Calculated properties

| formula | symmetry | case | measured | functional | result |
|---|---|---|---|---|---|
| brucite-type H₂NiO₂ | - | ε_biax = -0.75% in the (0001) plane | unstrained H2NiO2 (beta, brucite type, P-3m1): ordered moment = 2 μB (powder, for Ni, neutron diffraction) | rev-vdW-DF2 | largest spin moment on one atom 1.586 μB; energy relative to the unstrained cell 0.754 meV/atom; mean in-plane stress, positive in tension -1.661 GPa |
| AlGaN2 | P4/mmm | - | - | SevenNet-l3i5 (machine-learned potential) | bulk modulus 247 GPa |